{"compound": "LiBaF3", "space_group": "Pm-3m", "method": "revPBE", "remark": "of the electrons alone, at long wavelengths", "refractive index": 1.59, "birefringence Δn": 0.000, "lab value": "refractive index 1.544 (powder, at 589 nm, grain immersion)"}
{"compound": "scheelite CaWO4", "system": "r2SCAN-optimized structure", "method": "r2SCAN with spin-orbit coupling, by independent particles and with the shift to HSE06's gap, at 589 nm", "refractive index": 2.01, "birefringence Δn": 0.0454, "lab value": "refractive index 1.92 (at 430 nm), size of the birefringence 0.016 (scheelite, single crystal, at 589 nm)"}
{"compound": "CaTa2O6", "space_group": "Pnma", "method": "r2SCAN0", "remark": "of the electrons alone, at long wavelengths", "refractive index": 2.02, "birefringence Δn": 0.139}
{"compound": "B1 LiCl", "method": "PBE0", "remark": "of the electrons alone, at long wavelengths", "refractive index": 1.68, "birefringence Δn": 0.000, "lab value": "refractive index 1.662 (at 589.3 nm, immersion method)"}
{"compound": "rutile ZnF2", "method": "r2SCAN+D3", "remark": "of the electrons alone, at long wavelengths", "refractive index": 1.56, "birefringence Δn": 0.0316, "lab value": "refractive index 1.497 (rutile, single crystal)"}
{"compound": "perovskite KZnF3", "space_group": "Pm-3m", "method": "HSE06", "remark": "of the electrons alone, at long wavelengths", "refractive index": 1.48, "birefringence Δn": 0.000, "lab value": "refractive index 1.53 (at 589 nm)"}
{"compound": "B1 CaSe", "method": "PBE", "remark": "of the electrons alone, at long wavelengths", "refractive index": 2.37, "birefringence Δn": 0.000, "lab value": "refractive index 2.274 (B1, at 589 nm)"}
{"compound": "chalcopyrite CuGaS2", "space_group": "I-42d", "method": "HSE06+D3", "remark": "of the electrons alone, at long wavelengths", "refractive index": 2.52, "birefringence Δn": 0.00451, "lab value": "refractive index 2.67 (chalcopyrite), size of the birefringence 0.0057 (ne < no)"}